We ran DFT (r2SCAN) on NaCuPS4 (space group I-4) (on the lattice of AgCuPS4) (remark: doubtful: a control may not isolate what it is meant to, or may not be quite as described) and found that its N(E) within ~0.2 eV of EF is 0.915 states/eV per atom.
We ran DFT (r2SCAN) on CeRu2CP (space group Cmcm, orthorhombic) (biaxial ε∥ = +1.5%, (001) plane) and found that its length of lattice vector a is 3.919 Å, its b-axis lattice constant is 11.20 Å, its c-axis length is 6.950 Å, its ρ is 8.390 g cm⁻³, its mean nearest-neighbor separation is 2.150 Å and its shortest Ce–X distance (X in the first shell) is 2.679 Å. Experiment gives CeRu2CP (Cmcm) a = 3.89 Å (on the paper's own axes).
We ran DFT-PBEsol on Na2MnS2 (space group Ibam) (remark: not the ground state) and found that its ρ is 2.564 g cm⁻³, its mean nearest-neighbor separation is 2.538 Å, its length of lattice vector a is 6.530 Å, its b-axis lattice constant is 11.06 Å, its c-axis length is 5.919 Å and its average Mn-site bond length (4 nearest neighbors) is 2.389 Å.
When Au3Cu7 (space group C2/m, monoclinic) is calculated with DFT-PBEsol, the bulk modulus is 171 GPa.
When Ti2FeIr (space group P4/mmm) is calculated with SevenNet-l3i5 (machine-learned potential), the lowest zone-center optical phonon frequency (negative if imaginary) is 68.64 cm^-1.
When Sr3In2O4Te2 (space group R-3m, rhombohedral) (at 4.5 gigapascals) is calculated with r2SCAN+D3(BJ) (remark: doubtful: it relaxed to a cell whose proportions differ from the given one's by over 8%), the N(E) within ~0.4 eV of EF is 0.225 states/eV per atom.
When MnSeSN3Cl2 (space group P-1, triclinic) is calculated with rev-vdW-DF2, the hole conductivity effective mass (directional harmonic mean) is 1.908 m0 and the maximum spin magnetic moment on a single atom is 2.059 μ_B.
We ran SCAN+rVV10 on Li3ClI2 (space group Imm2, orthorhombic) and found that its hole conductivity effective mass (directional harmonic mean) is 1.113 m0.
We ran rev-vdW-DF2 on SeO3 (space group P-421c, tetragonal) (at 2 gigapascals) (remark: doubtful) and found that its hole conductivity effective mass (directional harmonic mean) is 6.466 m0.
When ZrRhAu (space group I4mm, tetragonal) is calculated with DFT-PBEsol, the N(E) within ~0.2 eV of EF is 0.650 states/eV per atom and the ⟨vF⟩ is 2.956 10⁵ m/s.
When MgWSe4 (space group P2/c) is calculated with DFT (r2SCAN), the average distance from the Se site to its first coordination shell is 2.552 Å.
When Be2HgSSe2 (space group Cmc21, orthorhombic) is calculated with DFT-PBEsol, the mean atomic volume is 19 Å^3/atom.